We ran r2SCAN+rVV10 on Ge4Ni2TiZr [P4mm] (external pressure of 10 GPa) and found that its volume is 14.2 Å^3/atom.
We ran MS-B86bl on AuCuGe2Sr [I-4m2] and found that its volume is 20.1 Å^3/atom.
We ran r2SCAN on CdKNaO2 [C2/m] and found that its volume is 17.0 Å^3/atom.
When K3Cu3P2 (R-3m) is measured, the volume is 23.53 Å³/atom (diffraction). When K3Cu3P2 [R-3m] is calculated with PBEsol, the volume is 22.4 Å^3/atom.
We ran LDA on BiO2Y2 [I4/mmm] and found that its volume is 19.1 Å^3/atom.
We ran HSE12s on AlMo6Ru [Pm-3] and found that its volume is 14.9 Å^3/atom.
We ran PBEsol on In3Ga2P2Sb3 [C2] and found that its volume is 28.2 Å^3/atom.
When Cl5CuFr2 [P4/mmm] is calculated with PBEsol, the volume is 32.7 Å^3/atom.